Calculated properties

Calculations on TaZrB2 (No. 123) with r2SCAN+rVV10 yield an electronic density of states near the Fermi level (within about 0.2 eV) of 0.303 states/eV per atom and an average vF of 8.143 10⁵ m/s.
With LDA, we obtain for WN (No. 225) an electronic density of states near the Fermi level (within about 0.2 eV) of 0.617 states/eV per atom and an energy per atom referenced to the WC-type structure of 397.3 meV atom⁻¹.
With LDA, we obtain for Ge4C (C2/m) an electronic density of states near the Fermi level (within about 0.2 eV) of 0.046 states/eV per atom, a GH of 74.95 GPa and a Young's modulus E in the Hill approximation of 180.2 GPa.
Calculations on ordered In0.5Ga0.5Sb0.5As1.5 (No. 156) with r2SCAN+D3(BJ) yield an electronic density of states near the Fermi level (within about 0.2 eV) of 0.152 states/eV per atom.
With GGA-PBEsol, we obtain for SrFeO2 (P4/mmm) (+0.8% biaxial strain in the (001) plane) an electronic density of states near the Fermi level (within about 0.2 eV) of 0.463 states/eV per atom, an average vF of 3.493 10⁵ m/s, a spin polarisation near the Fermi level of -64.92 %, a highest spin moment of any atom of 2.625 Bohr magnetons, an elastic strain energy of 1.585 meV atom⁻¹ and a mean biaxial stress (tension positive) of 2.152 GPa. As measured, SrFeO2 (P4/mmm) has an ordered moment of 3.6 μB (for Fe, at 10 K, by neutron diffraction, on a powder).
With GGA-PBE, we obtain for Ni3Ru3Ta2 (No. 47) an electronic density of states near the Fermi level (within about 0.2 eV) of 0.912 states/eV per atom.
With GGA-PBEsol, we obtain for SnCuAgSe3 (No. 8) (+0.75% uniaxial strain along [100]) an electronic density of states near the Fermi level (within about 0.2 eV) of 0.091 states/eV per atom, an elastic strain energy of 0.243 meV atom⁻¹ and a uniaxial tensile stress (negative in compression) of 0.469 GPa.
Calculations on MoVN2 (No. 194) (on the lattice of MnMoN2) with AM05 yield an electronic density of states near the Fermi level (within about 0.2 eV) of 0.423 states/eV per atom.
Calculations on Sn3Si5 (Cm) (on the lattice of Ge3Si5) with GGA-PBEsol (remark: doubtful) yield an electronic density of states near the Fermi level (within about 0.2 eV) of 0.050 states/eV per atom.
Calculations on delta′-NbN (No. 194) (started as P63/mmc) with GGA-PBEsol yield an electronic density of states near the Fermi level (within about 0.2 eV) of 0.202 states/eV per atom, an average vF of 4.742 10⁵ m/s and a relative energy (rocksalt phase = 0) of -154.8 meV atom⁻¹.
With GGA-PBEsol, we obtain for InCuTe2 (No. 166) an electronic density of states near the Fermi level (within about 0.2 eV) of 0.594 states/eV per atom and an average vF of 6.652 10⁵ m/s.
Calculations on half-Heusler NbCoSb (F-43m) (+2.4% biaxial strain in the (001) plane, other dimensions held) with LDA (remark: doubtful: the average over energy may be far from the value at the Fermi level itself, and can even change the other way) yield an electronic density of states near the Fermi level (within about 0.2 eV) of 1.595 states/eV per atom.